Calculated properties

Crystal & Space group & System & Theory & Remark & Result & experiment \\
\hline
rhombohedral ordered Si0.5Ge0.125Sn0.375 & R3m, No. 160 & +1% equibiaxial strain in (0001) & r2SCAN meta-GGA & - & unit cell dimension a 4.185 angstrom; length of lattice vector c 41.07 angstrom; mass density 4.327 g cm⁻³; mean nearest-neighbour distance 2.507 angstrom; minimum first-shell coordination distance d_min of Sn 2.575 angstrom; first-shell Sn bond distance (max.) 2.720 angstrom & - \\
cubic Ag (metallic silver) & Fm-3m, No. 225 & - & SCC-DFTB (tight binding) & - & cell volume per atom 19.3 Å3/atom & volume = 17.06 Å³/atom (diffraction) \\
orthorhombic O4TiV2 & Imma, No. 74 & - & DFT (PBEsol) & - & cell volume per atom 10.5 Å3/atom & - \\
rhombohedral F6GaV & R-3, No. 148 & +2.25% biaxial (0001) strain at constant perpendicular cell length & DFT (PBEsol) & - & magnetization M 0.25 μ_B/atom & - \\
fergusonite lutetium orthoniobate & C2/c, No. 15 & +2% equibiaxial strain in (001) & HSE06+BSE & doubtful & E_b (lowest direct exciton) 0.836 eV; E_opt (first bright exciton) 4.880 eV; refractive index n at 589 nm with electron-hole interaction 2.217 & - \\
tetragonal Al6IrRuTi & P4mm, No. 99 & - & r2SCAN meta-GGA & - & heat of formation -0.47 eV atom⁻¹ & - \\
1T-HfS2 & P-3m1 & at 1 GPa & r2SCAN+D3(BJ) & - & lowest zone-center optical phonon frequency (negative if imaginary) 161.8 cm-1 & - \\
trigonal SrZnO2 (strontium zincate) & P3121, No. 152 & - & HSE06 hybrid DFT & - & electron effective mass 0.37 m_e & - \\